First-principles data

wollastonite-2M (CaSiO$_{3}$) | r2SCAN | shear modulus: 51 GPa | Young's modulus: 131 GPa
YNiSi (Pnma) | r2SCAN | shear modulus: 66 GPa | Young's modulus: 167 GPa
LiFe$_{3}$Ni$_{12}$ (P4/mmm) | r2SCAN | shear modulus: 97 GPa | Young's modulus: 249 GPa
Cu$_{2}$GeO$_{3}$ (Cc) | r2SCAN | shear modulus: 24 GPa | Young's modulus: 65 GPa
CoRu$_{7}$ (P$\bar{6}$m2) | r2SCAN | shear modulus: 174.8 GPa | Young's modulus: 442 GPa
Ga$_{2}$IrO$_{6}$ (P4$_{2}$/mnm) | r2SCAN | shear modulus: 97 GPa | Young's modulus: 256 GPa
PtTi$_{3}$N$_{2}$ (P6$_{3}$/mmc) | r2SCAN | shear modulus: 115 GPa | Young's modulus: 298 GPa
C6H8O2N3Cl (P21/c) | r²SCAN+D4 | shear modulus: 6 GPa | Young's modulus: 15 GPa
GdVO4 (I41/amd) | r2SCAN | shear modulus: 49 GPa | Young's modulus: 130 GPa
LiHC$_{2}$O$_{2}$ (P$\bar{1}$) | r²SCAN+rVV10 | shear modulus: 20 GPa | Young's modulus: 53 GPa
MnNi$_{2}$ (I4$_{1}$/amd) | r2SCAN | shear modulus: 85 GPa | Young's modulus: 219 GPa
MgNiSnO4 (P4122) | r2SCAN | shear modulus: 67 GPa | Young's modulus: 176 GPa
KAgF$_{4}$ (I4/mcm) | r2SCAN | shear modulus: 10 GPa | Young's modulus: 27 GPa
BaCaZr$_{8}$(PO$_{4}$)$_{12}$ (P$\bar{1}$) | r²SCAN+rVV10 | shear modulus: 44 GPa | Young's modulus: 103 GPa
VMn$_{3}$P$_{4}$ (Pm) | r2SCAN | shear modulus: 95 GPa | Young's modulus: 171 GPa
Ti$_{3}$W (P2$_{1}$/m) | r2SCAN | shear modulus: 47 GPa | Young's modulus: 127 GPa
Mo$_{3}$Si$_{4}$ (I4/mmm) | r2SCAN | shear modulus: 176 GPa | Young's modulus: 420 GPa
Mn$_{13}$Ge$_{2}$ (P$\bar{1}$) | r2SCAN | shear modulus: 43 GPa | Young's modulus: 110 GPa
Al$_{2}$Se$_{3}$ (Cc) | r2SCAN | shear modulus: 23 GPa | Young's modulus: 56 GPa
beta-Ga$_{2}$Se$_{3}$ (Cc) | r²SCAN+rVV10 | shear modulus: 25 GPa | Young's modulus: 61 GPa; vs lab value: Ga2Se3 (F-43m): Young's modulus = 60.5 GPa (Berkovich nanoindentation)
Rb$_{3}$OCl (Pnma) | r2SCAN | shear modulus: 8 GPa | Young's modulus: 21 GPa
Y$_{6}$MgSi$_{2}$S$_{14}$ (P3) | r2SCAN | shear modulus: 37 GPa | Young's modulus: 95 GPa
FeTa$_{2}$S$_{6}$ (P$\bar{3}$1m) | r²SCAN+U | shear modulus: 39 GPa | Young's modulus: 98 GPa
Ce2Ru2In (Cmmm) | r2SCAN | shear modulus: 30 GPa | Young's modulus: 82 GPa